{"compound": "TlBS3", "space_group": "P21/c", "system": "(010) surface, 17.6 Å film", "method": "LDA", "CBM depth below vacuum [eV]": 3.27}
{"compound": "Sc2Y2Si3", "space_group": "P-6m2, hexagonal", "system": "neutral missing Y atom (VY) (3-fold site), 28-atom cell", "method": "LDA", "density of states within about 0.4 eV of the Fermi energy [states/eV per atom]": 0.616}
{"compound": "GaInO3", "space_group": "R3c, rhombohedral", "experimental value": "GaInO3 (P63/mmc): volume 11.42 Å³/atom (diffraction)", "method": "r2SCAN+D3(BJ)", "cell volume per atom [Å³ per atom]": 11.0}
{"compound": "In3Se2S", "space_group": "Cm", "system": "sheet, 2 layers", "method": "rev-vdW-DF2", "CBM depth below vacuum [eV]": 4.78}